DFT results

Within r²SCAN+rVV10, hexagonal La2Th5Si12 (P6/mmm, hexagonal) is found to have a volume of 21.9 A^3/atom.

trigonal KLi5Nb6O12 (P-3m1, trigonal) was studied in r2SCAN meta-GGA, where its volume equals 10.0 A^3/atom.

monoclinic ZnBe2O3 (Cc, monoclinic) was studied in r2SCAN meta-GGA, where its volume equals 8.2 A^3/atom.

monoclinic Cs2ZnO2 (P2_1/c, monoclinic) was studied in r2SCAN meta-GGA, where its volume equals 24.4 A^3/atom.

Within r2SCAN meta-GGA, rhombohedral Ba4Pd11Cd2 (R-3m, rhombohedral) is found to have a volume of 21.8 A^3/atom.

Within r2SCAN meta-GGA, titanium aluminium carbide 312 MAX phase is found to have a volume of 12.7 A^3/atom.

Within r2SCAN meta-GGA, orthorhombic copper aluminium ditelluride (Pmc2_1, orthorhombic) is found to have a volume of 27.4 A^3/atom.

Within DFT-LDA, hexagonal Pt2PbSn2 (P6_3/mmc, hexagonal) is found to have a volume of 21.6 A^3/atom.

GeVSe (P4/nmm) (no spin) was studied in r2SCAN meta-GGA, where its volume equals 16.0 A^3/atom.

orthorhombic Sr3O(CO4) (Pnma, orthorhombic) was studied in r2SCAN meta-GGA, where its volume equals 13.3 A^3/atom.

tetragonal Ra3In2O5I2 (I4/mmm, tetragonal) was studied in r²SCAN+rVV10, where its volume equals 22.6 A^3/atom.

tetragonal KRu2As2 (I4/mmm, tetragonal) was studied in r²SCAN+rVV10, where its volume equals 21.0 A^3/atom.

Within r2SCAN meta-GGA, NdRh2P2 (P4/nmm) is found to have a volume of 16.5 A^3/atom.

BaBe2S3 (Cmcm) was studied in r²SCAN+rVV10, where its volume equals 19.8 A^3/atom.

monoclinic WON (P2_1/c, monoclinic) was studied in r2SCAN meta-GGA, where its volume equals 11.2 A^3/atom.

monoclinic germanous oxide (P2_1/c, monoclinic) was studied in vdW-DF3-opt2, where its volume equals 16.1 A^3/atom.

cubic ScMoRu2 (Fm-3m, cubic) was studied in r²SCAN+rVV10, where its volume equals 15.2 A^3/atom.

NdPt2B2C (I4/mmm) was studied in r2SCAN meta-GGA, where its volume equals 13.2 A^3/atom.

Within r2SCAN meta-GGA, orthorhombic perovskite sodium metaantimonate is found to have a volume of 11.3 A^3/atom. Experimentally, it has a volume of 11.21 Å³/atom (diffraction).

Within r2SCAN meta-GGA, Ra2BaTiO5 (Ima2) is found to have a volume of 18.6 A^3/atom.

rock-salt ZrSe (Fm-3m, cubic) was studied in r2SCAN meta-GGA, where its volume equals 20.5 A^3/atom.

Within r2SCAN meta-GGA, cubic LiCa (Pm-3m, cubic) is found to have a volume of 32.1 A^3/atom.

Within HSE06+D3, triclinic HgGa2SeS3 (P1, triclinic) is found to have a volume of 22.5 A^3/atom.

Within r2SCAN meta-GGA, trigonal SrZn2P2 (P-3m1, trigonal) is found to have a volume of 20.5 A^3/atom.

Ac3Au2Si2 (Immm) was studied in r2SCAN meta-GGA, where its volume equals 28.2 A^3/atom.

Within r²SCAN+rVV10, tetragonal SrRhGa (I4/mmm, tetragonal) is found to have a volume of 23.0 A^3/atom.

tetragonal HgThV2O8 (I-4m2, tetragonal) was studied in r²SCAN+rVV10, where its volume equals 14.1 A^3/atom.

Within vdW-DF3-opt2, La2TeBr2 (R-3m) is found to have a volume of 33.7 A^3/atom.

hexagonal SrPt (P6_3/mmc, hexagonal) was studied in r2SCAN meta-GGA, where its volume equals 27.5 A^3/atom.

Within r²SCAN+rVV10, LaRhSb (Pnma) is found to have a volume of 23.2 A^3/atom.

tetragonal Ca2LaSiN (P4/mmm, tetragonal) was studied in r²SCAN+rVV10, where its volume equals 22.8 A^3/atom.

Within r²SCAN+rVV10, tetragonal BaPd2Ge2 (I4/mmm, tetragonal) is found to have a volume of 21.7 A^3/atom.